First-principles data

ReSTe (space group F-43m), (001) biaxial strain, ε = +1.5%
functional: SevenNet-0 (machine-learned potential)
cell volume per atom: 23 Å³ per atom
expt.: unstrained ReSTe (F-43m): volume 21.19 Å³/atom (diffraction)

L12 TaCo3 (space group Pm-3m)
functional: PET-OMat-S (machine-learned potential)
cell volume per atom: 12 Å³ per atom
expt.: volume 12.36 Å³/atom (diffraction)

Sc3Al2N5 (scandium aluminum nitride) (space group R-3m), -1.5% [0001] uniaxial strain
functional: PET-MAD-S 1.6 (machine-learned potential)
cell volume per atom: 10 Å³ per atom

ZrGeO4 (space group I-4m2), +1.5% biaxial strain in the (110) plane
functional: DFT (r2SCAN)
cell volume per atom: 13 Å³ per atom
expt.: unstrained ZrGeO4 (I41/a): volume 10.41 Å³/atom (diffraction)

ZrWSi2 (space group Pmmm)
functional: DFT (LDA)
cell volume per atom: 15 Å³ per atom

Mo2Pt4NiSi5 (molybdenum platinum nickel silicide) (space group Pm)
functional: DFT (PBEsol)
cell volume per atom: 14 Å³ per atom

ScY2O4Cl (space group P4/mmm)
functional: SevenNet-0 (machine-learned potential)
cell volume per atom: 16 Å³ per atom

Cu3NbO4 (copper niobium oxide) (space group P-43m)
functional: MACE-MPA-0+D3(BJ) (machine-learned potential)
cell volume per atom: 17 Å³ per atom

TiWO5 (titanium tungsten oxide) (space group Amm2), +1.5% [001] uniaxial strain
functional: DFT (r2SCAN)
cell volume per atom: 13 Å³ per atom

CuScSSe (space group Pmm2)
functional: DFT (PBEsol)
cell volume per atom: 22 Å³ per atom

stannite Cu2CdSnSe4 (space group I-42m), (001) biaxial strain, ε = +3%
functional: CHGNet 0.3.0 (machine-learned potential)
cell volume per atom: 26 Å³ per atom
expt.: unstrained Cu2CdSnSe4 (I-42m): volume 24.26 Å³/atom (diffraction)

MgSnO2 (magnesium tin oxide) (space group Imma), -3.6% [010] uniaxial strain
functional: PBE+D3(BJ)
cell volume per atom: 16 Å³ per atom

Sn2SeTe (space group R-3m)
functional: DFT (LDA)
cell volume per atom: 28 Å³ per atom

Ge2ZrTiO6 (space group I4mm)
functional: DFT (r2SCAN)
cell volume per atom: 13 Å³ per atom

t-HfO2, -2% [001] uniaxial strain
functional: DFT (PBEsol)
cell volume per atom: 11 Å³ per atom
expt.: unstrained HfO2 (P21/c): volume 11.53 Å³/atom (diffraction)

Sb2InP3 (space group P-6m2)
functional: DFT (PBE)
cell volume per atom: 27 Å³ per atom

BiPbAsI2 (space group P-6m2)
functional: r²SCAN+rVV10
cell volume per atom: 45 Å³ per atom

V2Te3 (vanadium telluride) (space group R-3)
functional: DFT (PBE)
cell volume per atom: 25 Å³ per atom

WReO6 (tungsten rhenium oxide) (space group P4/mmm), under 3 GPa pressure
functional: DFT (PBEsol)
cell volume per atom: 13 Å³ per atom

HfPd4Te5Se5 (space group P3m1)
functional: r²SCAN+rVV10
cell volume per atom: 23 Å³ per atom

SrCaZrTiO6 (space group P-42c), -1% [001] uniaxial strain
functional: DFT (LDA)
cell volume per atom: 12 Å³ per atom

Ga7P4Sb3 (space group Cm), Cm configuration, 57% heteroatomic pairs
functional: DFT (PBE)
cell volume per atom: 24 Å³ per atom

CdI2-type HfSe2, (0001) biaxial strain, ε = -2%
functional: DFT (LDA)
cell volume per atom: 23 Å³ per atom

YInN2 (yttrium indium nitride) (space group C2/m)
functional: DFT (PBEsol)
cell volume per atom: 13 Å³ per atom